Computed values

triclinic C10H8BrNO2S (P-1) by r²SCAN (remark: doubtful: it includes the strain energy of another functional's geometry) => formation energy -0.11 eV per atom
tetragonal Cr3Co4 (I4/mmm) by PET-OMat-S (machine-learned potential) (remark: doubtful: it relaxed to a cell whose proportions differ from the given one's by over 8%) => lowest optical phonon at the zone centre (negative if imaginary) 72.15 cm⁻¹
rhombohedral RuZrNbN2 (R3m) by rSCAN => theoretical band gap 0.00 eV
triclinic calcium pyroarsenate (P-1) by r²SCAN => median energy of the optical transitions 10.52 eV
Sb2Te3 (R-3c) by r²SCAN => volume 36.3 Å³ per atom [lab value: Sb2Te3 (R-3m): volume = 31.24 Å³/atom (diffraction)]
Hf2NbS5Te (Cm), -1.5% uniaxial strain along [100], other dimensions held by r2SCAN+D3(BJ) => density of states within about 0.2 eV of the Fermi level 0.353 states/eV per atom, energy relative to the unstrained cell 2.370 meV/atom, uniaxial stress, positive in tension -2.123 GPa
tetragonal Mg4RuAu3 (P4/mmm) by LDA (VWN) => density of states within about 0.2 eV of the Fermi level 0.575 states/eV per atom
wurtzite beryllium oxide (P63mc), -2.4% uniaxial deformation along [1-100] by PBEsol => hole mass (harmonic mean over directions) 1.091 m_e, energy relative to the unstrained cell 5.106 meV/atom, uniaxial stress, positive in tension -9.573 GPa
tetragonal Ti5Rh4Co (P4/mmm) by WC => density of states within about 0.2 eV of the Fermi level 1.133 states/eV per atom, spin polarisation near the Fermi level 1.19 %
triclinic C6H3I2NSe3 (P-1), -1.5% uniaxial deformation along [010] by HSE06+D3 => theoretical band gap 0.96 eV
monoclinic SnH7N3O3 (P21/c) by TM => theoretical smallest direct gap 3.740 eV
LaGa2 (P6/mmm) by r²SCAN => lattice constant a 4.294 Å, lattice constant c 4.493 Å, density 6.441 g/cm³, mean distance to the nearest neighbour 2.768 Å, shortest distance from Ga to its first shell of neighbours 2.479 Å, longest distance from Ga to its first shell of neighbours 2.479 Å [lab value: a = 4.329 Å (hexagonal)]
triclinic CF5NS2 (P-1) by TASK => theoretical band gap 4.39 eV
hexagonal Pt2Si3 (P63/mmc) by M06-SX => density of states within about 0.2 eV of the Fermi level 0.193 states/eV per atom
SrRuO3 (Imma) by TASK => net magnetic moment 0.40 μB per atom [lab value: SrRuO3 (orthorhombic distorted perovskite (GdFeO3 type), Pnma): saturation moment per atom = 0.28 μB (high-field magnetization)]
hexagonal MoNi3 (P63/mmc) by HSE06 => density of states within about 0.2 eV of the Fermi level 0.651 states/eV per atom